Calculated properties

Q: What does hybrid DFT (HSE06) give for Al2SnO5 (Pbam)?
A: The computed least direct gap is 3.66 eV and the computed band gap with spin-orbit coupling is 3.66 eV.

Q: What does Boltzmann transport at a constant relaxation time (r2SCAN's bands fitted to HSE06's, with spin-orbit coupling) give for PdS2 (C2/c) (temperature: 600, bands: hse06, doping: 19)?
A: The Seebeck coefficient with 10¹⁹ electrons per cm³ at 600 K from the bands alone is -377 μV/K, the conductivity mass with 10¹⁹ electrons per cm³ at 600 K is 0.35 mₑ, the complexity factor with 10¹⁹ electrons per cm³ at 600 K is 4.5, the peak power factor with electrons at 600 K for 10 fs is 62.7 μW/(cm K²), the peak power factor with electrons at 600 K for 10 fs along the best axis is 81.5 μW/(cm K²) and the ratio of the best axis's peak power factor with electrons at 600 K to the worst axis's at that doping is 2.1.

Q: What does optB86b-vdW give for CsNdCuTe3 (Cmcm, No. 63)?
A: The volume is 35.3 Å³ per atom.

Q: What does Boltzmann equation in r2SCAN+rVV10 give for CdZnSb4 (P4_1, No. 76) (temperature: 300)?
A: The mean lattice thermal conductivity at 300 K by the Boltzmann equation in r2SCAN is 3.77 W/(m K), the lattice thermal conductivity in its worst direction at 300 K by the Boltzmann equation in r2SCAN is 3.14 W/(m K), the ratio of the best direction's lattice thermal conductivity to the worst's at 300 K by the Boltzmann equation in r2SCAN is 1.30, the mean width of the phonons, as a share of their frequency, at 300 K by the Boltzmann equation in r2SCAN is 1.44 % and the share of the lattice thermal conductivity that is tunnelling between modes at 300 K by the Boltzmann equation in r2SCAN is 2.31 %.

Q: What does linear response in PBEsol give for NbTcN (P4/nmm)?
A: The electron-phonon coupling λ is 0.58.

Task: estimate the r2SCAN, for the best-conducting or the mean polarisation result for CaTi4N5 (R-3m) (remark: above a zero of ε1 at 2.00 eV that is too damped to count).
Answer: energy of the lowest plasmon for the best-conducting or the mean polarisation 12.37 eV

Task: estimate the r2SCAN+rVV10 result for the (010) face of BPH4 (Amm2, No. 38).
Answer: ionization energy 6.33 eV

Q: What does DFT (r2SCAN) give for NaLiBaGaAlO2N2 (P2/m, No. 10)?
A: The formation energy is -1.66 eV per atom.

Task: estimate the DFT-PBEsol result for Ni2CuZn2Al10 (Amm2, No. 38).
Answer: density 4.19 g/cm³, energy above competing phases 61 meV/atom and states at Fermi level 0.38 per eV per atom

Q: What does r2SCAN's bands with HSE06's correction to the gap (with spin-orbit coupling) give for KBaBiUO7 (Imma, No. 74) (temperature: 900, carriers: electrons, doping: 19)?
A: The computed band gap with spin-orbit coupling is 2.58 eV.

Q: What does Boltzmann equation in PET-MAD, on a structure that the potential relaxed and DFT didn't give for Cu3VSe4 (P-43m, No. 215) (temperature: 300, grain: 50)?
A: The share of the lattice thermal conductivity that is tunnelling between modes at 300 K by the Boltzmann equation in a learned potential is 1.47 %, the share of the heat-carrying phonons' scattering that is by four-phonon collisions at 300 K by the Boltzmann equation in a learned potential is 12.2 %, the free path beyond which half of the heat is carried at 300 K by the Boltzmann equation in a learned potential is 122.5 nm, the lattice thermal conductivity along a at 300 K by the Boltzmann equation in a learned potential is 6.74 W/(m K), the lattice thermal conductivity along b at 300 K by the Boltzmann equation in a learned potential is 6.74 W/(m K) and the lattice thermal conductivity along c at 300 K by the Boltzmann equation in a learned potential is 6.74 W/(m K).
Experiment gives it a thermal conductivity of 5.79 W/(m K) (295 K, home-made apparatus) and a thermal conductivity of 3.7 W/(m K) (polycrystal, 323 K).

Task: estimate the DFT (r2SCAN) result for TlBiTiSnO6 (R3m, No. 160).
Answer: computed band gap 2.04 eV